Simulation summary

PET-OMAD-S (machine-learned potential) run on Cu2H (space group #12) finished: average volume per atom = 8.4 Å³/atom
DFT-PBEsol run on ordered HgS0.5Se0.25Te0.25 (space group #156) finished: theoretical density = 7.786 g/cm3, a-axis length = 4.317 Å, average of the 4 shortest interatomic distances from the Hg site = 2.653 Å
DFT (r2SCAN) run on Bi2SeTe2, ultrathin sheet, -1% uniaxial strain in its plane, at right angles to a shortest lattice vector (remark: doubtful: the k-points may have missed a band edge, or a crossing of bands) finished: directional harmonic mean hole mass ⟨1/mh*⟩⁻¹ = 0.563 m0
DFT-PBE run on Cs2TlSbBr6 (space group #225) finished: average volume per atom = 42.8 Å³/atom
DFT (LDA) run on GaTe (space group #160) finished: average volume per atom = 28.6 Å³/atom [lab value: GaTe (C2/m): volume = 29.94 Å³/atom (diffraction)]
DFT-PBE run on Ta2CuNiAl8 (space group #123) finished: electronic density of states near the Fermi level (within about 0.4 eV) = 0.486 states/eV per atom
DFT (r2SCAN) run on ordered AlP0.75As0.25 (space group #6) finished: average volume per atom = 21.1 Å³/atom
DFT-PBEsol run on Pt7Cu (space group #225) finished: calculated electronic band gap = 0.00 eV